{"compound": "Cs2Zr10Se15", "space_group": "P321", "method": "DFT-r2SCAN", "ρ [g/cm^3]": 5.55, "energy above the convex hull of competing phases [meV atom⁻¹]": 88, "cohesive energy [eV per atom]": 5.09, "DOS at E_F [per eV per atom]": 0.47}
{"compound": "Mn3FeOs4", "space_group": "Im-3m", "method": "DFT-r2SCAN", "total magnetic moment per atom [μ_B/atom]": 1.61}
{"compound": "MoNi4Cu2Bi", "space_group": "I-4m2", "method": "DFT-r2SCAN", "formation energy [eV per atom]": 0.04}
{"compound": "Ba7Ca8Ni(O2)16", "space_group": "P1", "method": "PBE0", "ρ [g/cm^3]": 4.32, "energy above the convex hull of competing phases [meV atom⁻¹]": 96}
{"compound": "NaNbF6", "space_group": "R-3", "method": "DFT-HSE06", "computed minimum vertical gap between the valence and conduction bands [eV]": 7.75}
{"compound": "CsAuIn4", "space_group": "P4/nmm", "method": "r2SCAN+rVV10", "bulk elastic modulus [GPa]": 25}
{"compound": "BiCoTeO6", "space_group": "P-31c", "method": "DFT-r2SCAN", "atomic volume [Å3/atom]": 12.4}
{"compound": "PbCu16Zn8Ge7S32", "space_group": "P-4", "method": "r2SCANh", "atomic volume [Å3/atom]": 18.8}
{"compound": "CaMg3Se4", "space_group": "P4/mmm", "method": "the study of doping limits (r2SCAN+rVV10, against HSE06's band edges)", "Fermi-level limit for hole doping, measured upward from the top of the valence band [eV]": 0.05, "CBM energy minus n-type Fermi-level pinning energy [eV]": -0.39, "larger of the doping-limit offsets E_C − E_lim(n) and E_lim(p) − E_V [eV]": 0.05}
{"compound": "orthorhombic antiperovskite Ba3GeO", "method": "r2SCAN+rVV10", "ρ [g/cm^3]": 5.45, "energy above the convex hull of competing phases [meV atom⁻¹]": -34, "cohesive energy [eV per atom]": 4.28}
{"compound": "Na2CuIn3Hf3S12", "space_group": "P-1", "system": "(001) surface", "method": "r2SCAN+rVV10", "specific surface energy [J/m²]": 0.34}
{"compound": "Ni11Pt2B12", "space_group": "C2/m", "method": "DFT-r2SCAN", "bulk elastic modulus [GPa]": 270}
{"compound": "Ba4ScHfTa2O12(01-12) slab", "space_group": "R-3m", "method": "DFT-r2SCAN", "specific surface energy [J/m²]": 1.45}
{"compound": "antimony tribromide", "space_group": "R-3", "method": "r2SCAN+rVV10", "atomic volume [Å3/atom]": 35.2, "measured": "SbBr3 (P212121): volume 34.39 Å³/atom (diffraction)"}
{"compound": "stannite-type Ag2ZnGeSe4", "method": "r2SCAN+rVV10", "formation energy [eV per atom]": -0.34}
{"compound": "Ni3PdSi4", "space_group": "P21/m", "system": "(011) surface, no spin", "method": "DFT-r2SCAN", "specific surface energy [J/m²]": 1.71}
{"compound": "VReSi4", "space_group": "P6_422", "method": "DFT-r2SCAN", "G-modulus [GPa]": 166, "tensile modulus [GPa]": 400}
{"compound": "BaHfN2", "space_group": "P4/nmm", "system": "(100) surface", "method": "HSE06, as a correction to r2SCAN+rVV10", "HSE06-calculated ionization energy (IE) [eV]": 3.25, "electron affinity (EA) from the HSE06 hybrid functional [eV]": 1.01}
{"compound": "Pt5Ga3", "space_group": "Pmma", "system": "(011) surface", "method": "DFT-r2SCAN", "workfunction [eV]": 4.88}
{"compound": "Ta5Os8Ir27", "space_group": "P-6m2", "method": "DFT-r2SCAN", "formation energy [eV per atom]": -0.30}
{"compound": "W6Al4Ge3Si4", "space_group": "I4/mmm", "method": "DFT-r2SCAN", "ρ [g/cm^3]": 10.40, "energy above the convex hull of competing phases [meV atom⁻¹]": 79, "cohesive energy [eV per atom]": 5.54, "DOS at E_F [per eV per atom]": 0.40}
{"compound": "Na2TeO4", "space_group": "Pbam", "system": "(111) surface", "method": "DFT-r2SCAN", "VBM depth below vacuum [eV]": 6.20}
{"compound": "thulium vanadate", "space_group": "I4_1/amd", "method": "DFT-HSE06", "remark": "4f levels left out", "computed minimum vertical gap between the valence and conduction bands [eV]": 4.47, "computed electronic band gap E_g with SOC included [eV]": 4.46, "measured": "band gap 3.7 eV (optical measurement)"}
{"compound": "Sr6Zn3Ga2Ge2Se16", "space_group": "I213", "method": "r2SCAN+rVV10", "bulk elastic modulus [GPa]": 45}